With DFT (r2SCAN), we obtain for the (110) facet of CoNi in Pm-3m, #221 (remark: perhaps lowered by a distortion) a specific surface energy of 2.1 J/m2.
With DFT (r2SCAN), we obtain for Ag3CdGa2 in P-62m a bulk modulus K of 85 GPa.
Calculations on F₃OV in P2₁/c, #14 with DFT (r2SCAN) yield a formation enthalpy of -2.9 eV/atom.
With r²SCAN+rVV10, we obtain for the (10-14) facet of GePbSe₂ in R3m, #160 a specific surface energy of 0.3 J/m2.
With linear response in r²SCAN, we obtain for Ba5O4 in Immm (spin-orbit: if heavy) an electron-phonon coupling parameter λel-ph of 0.40.
Calculations on ReSi₄V₁₁ in I-42m, #121 with DFT (r2SCAN) yield a formation enthalpy of -0.5 eV/atom.
Calculations on Sr3NdGe4O12 in P4/mmm with r²SCAN+rVV10 yield an average volume per atom of 11 Å3/atom.
Calculations on CoFeSi₂ in R3, #146 with DFT (r2SCAN) yield a maximum local moment m_max of 0.63 Bohr magnetons, a magnetisation μ0M of 0.27 T, an absolute spin polarisation at the Fermi level of 90 % and a min(E_non-FM) − EFM of 19 meV per magnetic atom.
With r²SCAN, for the best-conducting or the mean polarisation, we obtain for Mo₂Na₂O₁₂TlW₂ in P4₂/nnm, #134 a lowest plasmon excitation energy (polarization-averaged or polarized along the best-conducting direction) of 1.97 eV.
Calculations on Be₂N₃P in Cc, #9 with DFT (r2SCAN) yield a modulus of rigidity (G) of 196 GPa and a tensile modulus of 458 GPa.
Calculations on Y3Cu2AuTe6 in P31m (temperature: 300) with DFT (r2SCAN) yield a lattice thermal conductivity along [001] at room temperature obtained by solving the BTE with r2SCAN force constants of 0.88 W/(m·K).
Calculations on Re₂TaTi in Fm-3m, #225 with DFT (PBEsol) yield a net magnetization of 0.0 Bohr magnetons per atom.
With DFT (r2SCAN), we obtain for AgLiPbTe₂ in P3m1, #156 a bulk modulus K of 41 GPa.
With r²SCAN, from the optical spectrum, we obtain for Mg₃NSn in Pm-3m, #221 an ωp,intra of 4.47 eV.
With DFT (r2SCAN), we obtain for Li₂O₅Zn₄ in I-4, #82 a formation enthalpy of -1.7 eV/atom.
With DFT (PBEsol), we obtain for the (2-21) facet of N₁₂Sc₇Ti₄ in P-1, #2 an electron work function of 3.3 eV.
Calculations on B₂MoS₄ in P-6m2, #187 with r²SCAN+rVV10 yield a calculated density of 3.75 g cm⁻³, a signed distance to the hull of all other phases (positive above) of 21 meV per atom and a cohesive energy of the solid of 5.10 eV/atom.
With DFT (r2SCAN), we obtain for CdNb₆S₈ in P-3, #147 a formation enthalpy of -1.2 eV/atom.
Calculations on Al₁₀Ga₃HfLuZn in P4mm, #99 with DFT (PBEsol) yield an average volume per atom of 17 Å3/atom.
Calculations on ScTaB4 in Immm with DFT (r2SCAN) yield a calculated density of 7.96 g cm⁻³, a signed distance to the hull of all other phases (positive above) of -23 meV per atom, a cohesive energy of the solid of 7.05 eV/atom and a DOS at the Fermi level of 0.11 per eV per atom.
With DFT (r2SCAN), we obtain for LaO₃Sc in R3c, #161 (remark: without LO-TO splitting) a highest-frequency Γ mode without LO–TO splitting of 693 cm⁻¹.
Calculations on GaIn₂Ni₃ in P-6m2, #187 with DFT (r2SCAN) yield a formation enthalpy of -0.3 eV/atom.
With DFT (r2SCAN), we obtain for DyYbMg4Cd2 in P-4m2 a bulk modulus K of 47 GPa.
Calculations on the (041) surface of NdZrCrB6 in Pbam with DFT (r2SCAN) yield a specific surface energy of 2.5 J/m2.
With DFT (r2SCAN), we obtain for AgCuWTe4 in I222 a calculated density of 6.59 g cm⁻³, a signed distance to the hull of all other phases (positive above) of 41 meV per atom and a cohesive energy of the solid of 3.46 eV/atom.
With HSEsol, we obtain for C₃₃Si₃₁ in P-43m, #215 a formation enthalpy of -0.3 eV/atom.
Calculations on In2PbSnBi2 in P-6m2 with DFT (r2SCAN) yield an average volume per atom of 30 Å3/atom.
Calculations on BaSr3Ti4O12 in P4/mmm with hybrid DFT (HSE06) yield a calculated electronic band gap of 3.3 eV. Experimentally, Ba0.25Sr0.75TiO3 (alloy, Pm-3m) has a band gap of 3.4 eV (film, UV-vis spectrophotometry).
With DFT (r2SCAN), we obtain for Ti2TaWC4 in P2/m a calculated density of 10.14 g cm⁻³, a signed distance to the hull of all other phases (positive above) of 63 meV per atom, a cohesive energy of the solid of 7.66 eV/atom and a DOS at the Fermi level of 0.32 per eV per atom.
Calculations on CaO₉Sr₆Y₂ in P-31m, #162 with r²SCAN+rVV10 yield a modulus of rigidity (G) of 71 GPa and a tensile modulus of 177 GPa.
With DFT (r2SCAN), we obtain for the (131) facet of AlGaSiY in Cmcm, #63 a specific surface energy of 0.8 J/m2.
With DFT (PBEsol), we obtain for MgHfH4 in R-3m a net magnetization of 0.0 Bohr magnetons per atom.